Computed values

monoclinic Cu2Ga2SeS3 [No. 5]
functional: r²SCAN
electronic permittivity: 7.87
ionic permittivity: 2.39
refractive index: 2.81
birefringence: 0.028
reflectance below the gap: 0.225
electronic polarisability: 25.7 Å³ per formula unit

monoclinic ordered Sn0.5Ge0.5Te [No. 6], XPS Sn 3d5/2 signal
functional: HSE06
binding energy from the valence band top: 483.10 eV

monoclinic Ba3Sr2Si2N6 [No. 15], temperature: 300 K
functional: r²SCAN
lattice thermal conductivity: 2.1 W/(m K)
isotopically pure lattice thermal conductivity: 2.1 W/(m K)
lattice thermal conductivity in 100 nm grains: 1.6 W/(m K)
lattice thermal diffusivity: 1.2 mm²/s
isochoric heat capacity: 1.78 MJ/(m³ K)
heat capacity weighted anharmonic linewidth percent of frequency: 1.8

Sr3Fe2O7 [I4/mmm]
functional: r²SCAN+U
volume: 12.4 Å³ per atom
observed: Sr3Fe2O7 (P4/mmm): volume 12.60 Å³/atom (diffraction)